Cs$_2$HgO$_2$ (I4/mmm, tetragonal), (001) in-plane biaxial strain of -2% / DFT (PBE) / mean atomic volume: 29.4 Å³ per atom; vs measured: unstrained Cs2HgO2 (I4/mmm): volume 27.46 Å³/atom (diffraction)
cesium silver bismuth bromide (Cs$_2$AgBiBr$_6$) (P4/mmm, tetragonal), P4/mmm chemical order, 33% hetero-pairs / MACE-MPA-0 (machine-learned potential) / mean atomic volume: 40.0 Å³ per atom
Cs$_4$HfSnCl$_{12}$ (R$\bar{3}$m, rhombohedral) / PET-OMat-S (machine-learned potential) / mean atomic volume: 34.5 Å³ per atom
MoSSe (P-3m1) / PBE+D3(BJ) / mean atomic volume: 18.4 Å³ per atom
tantalum tetratelluride (TaTe$_4$) (P4/mcc, tetragonal) / PET-OMat-S (machine-learned potential) / mean atomic volume: 30.0 Å³ per atom; vs measured: TaTe4 (P4cc): volume 28.89 Å³/atom (diffraction)
LuSi2TaO8 (I-4), -1.2% biaxial strain in the (001) plane / MACE-MPA-0+D3(BJ) (machine-learned potential) / mean atomic volume: 9.7 Å³ per atom
NbMnB (Fmmm, orthorhombic) / PET-OMat-S (machine-learned potential) / mean atomic volume: 11.6 Å³ per atom
ZnGeSi2N4 (I-4) / DFT (PBEsol) / mean atomic volume: 11.2 Å³ per atom
W2MoO9 (Cmmm), -4.5% biaxial strain in the (010) plane / PET-OMat-S (machine-learned potential) / mean atomic volume: 14.3 Å³ per atom
cubic vanadium nitride / DFT (PBEsol) / mean atomic volume: 8.6 Å³ per atom; vs measured: volume 8.77 Å³/atom (diffraction)
Hg$_2$MgZnS$_4$ (P3m1, trigonal), P3m1 chemical order, 40% hetero-pairs / PET-MAD-S 1.6+D3(BJ) (machine-learned potential) / mean atomic volume: 23.1 Å³ per atom
Pb$_2$SSe (R$\bar{3}$m, rhombohedral), at 3 GPa / DFT (PBE) / mean atomic volume: 27.0 Å³ per atom
YAlN2 (Pmmn) / DFT (PBEsol) / mean atomic volume: 11.5 Å³ per atom
MgZnCl$_4$ (P$\bar{4}$m2, tetragonal), uniaxial strain ε = -2% along [110] / DFT (LDA) / mean atomic volume: 22.0 Å³ per atom
Mo$_2$Cr$_2$CN$_3$ (P3m1, trigonal), (10$\bar{1}$0) in-plane biaxial strain of +1% / DFT (PBE) (remark: doubtful) / mean atomic volume: 9.4 Å³ per atom
MoReS$_2$Se$_2$ (P3m1, trigonal), at 1.5 GPa / PBE+D3(BJ) / mean atomic volume: 17.6 Å³ per atom
Cd2SSe (P3m1), -1.5% biaxial strain in the (0001) plane / Stillinger-Weber (force field) / mean atomic volume: 25.7 Å³ per atom
NaSb (P4/mmm, tetragonal) / DFT (PBEsol) / mean atomic volume: 25.2 Å³ per atom; vs measured: NaSb (P21/c): volume 29.80 Å³/atom (diffraction)
monoclinic potassium hexachlorostannate, (010) in-plane biaxial strain of +1.6% / DFT (r2SCAN) / mean atomic volume: 28.7 Å³ per atom; vs measured: unstrained K2SnCl6 (P4/mnc): volume 27.61 Å³/atom (diffraction)
silicon (Si) (C2/m, monoclinic) / PET-MAD-S 1.6 (machine-learned potential) / mean atomic volume: 21.0 Å³ per atom; vs measured: Si (Fd-3m): volume 20.02 Å³/atom (diffraction)
TaMoS$_2$Se$_2$ (P$\bar{6}$m2, hexagonal), (0001) in-plane biaxial strain of +2.4% / PBE+D3(BJ) / mean atomic volume: 20.0 Å³ per atom
GeSi3 (R3m), -1.2% uniaxial strain along [0001] / Tersoff (force field) / mean atomic volume: 20.5 Å³ per atom
Zr$_2$TiO$_6$ (P$\bar{3}$m1, trigonal), at 12 GPa / rigid-ion Morse (force field) / mean atomic volume: 10.3 Å³ per atom
W2MoSi6 (C2/m) / DFT (PBE) / mean atomic volume: 13.7 Å³ per atom